Calculated properties

crystal	symmetry	case	method	atomic volume [Å³ per atom]	measured
InAl2P3	I-4m2	at 8 GPa	PBEsol	20.2	-
hexagonal Mo2P3	#187	-	LAK	16.0	-
monoclinic yttrium pyrogermanate	#12	-	r2SCAN	14.1	Y2Ge2O7 (P43212): volume = 13.01 Å³/atom (295 K, diffraction)
tetragonal ordered Ti0.8Zr0.2	#87	-	HISS	18.5	-